Calculated properties

At the r2SCAN+rVV10 level, monoclinic PdCu2Te6 (P21/c) shows a bulk modulus of 27 GPa. At the r2SCAN level, tetragonal Mo3Gd2O12 (P-421m) shows a bulk modulus of 62 GPa. According to r2SCAN, triclinic Hf11N12 (P-1) has a bulk modulus of 264 GPa. At the r2SCAN level, orthorhombic TaInO4 (Cmmm) shows a bulk modulus of 199 GPa. Experimentally, TaInO4 (P2/c) has a bulk modulus of 179 GPa (powder, X-ray diffraction under pressure). At the r2SCAN+U level, monoclinic MoW7Zn16O32 (C2) shows a bulk modulus of 92 GPa. According to r2SCAN, Pr2NbO4(AsO4) (I-4m2) has a bulk modulus of 123 GPa. According to r2SCAN, Pt5Ge (C2/m) has a bulk modulus of 237 GPa. According to r2SCAN, monoclinic AlPd2La2 (C2/c) has a bulk modulus of 80 GPa.